Simulation summary

We ran SevenNet-l3i5 (machine-learned potential) on copper germanium selenide (Cu2GeSe3) (Cmc21) and found that its volume is 22.2 Å³ per atom. In experiments on Cu2GeSe3 (Cc), the volume is 21.48 Å³/atom (293 K, diffraction). We ran PET-OMat-S (machine-learned potential) on SnZr2 (P63/mmc) and found that its volume is 22.3 Å³ per atom. When AlZn2PdY4 (R-3m) is calculated with PBEsol, the volume is 21.7 Å³ per atom. We ran HSE06 on PbMnSc (P4/nmm) and found that its volume is 22.4 Å³ per atom. When ordered Ta0.5Nb0.5C (R3m) is calculated with PET-OMAD-S (machine-learned potential), the volume is 11.2 Å³ per atom. We ran r²SCAN on Bi2PtNi (P-3m1) and found that its volume is 21.1 Å³ per atom. We ran PET-MAD-S 1.6 (machine-learned potential) on AuIr2Lu2YMg3 (Amm2) and found that its volume is 20.2 Å³ per atom. When Cu2GeTeSe2 (Cmc21) is calculated with MACE-MPA-0 (machine-learned potential), the volume is 24.0 Å³ per atom. We ran r²SCAN on Cu4AgPt2 (R3m) and found that its volume is 13.6 Å³ per atom. We ran r²SCAN on Al6In2AsPSb6 (Cm) and found that its volume is 28.7 Å³ per atom. When Pt4Ta (I4/m) is calculated with PBEsol, the volume is 15.3 Å³ per atom. We ran PBEsol on Ni3Sc2Ge2 (Cm) and found that its volume is 14.5 Å³ per atom.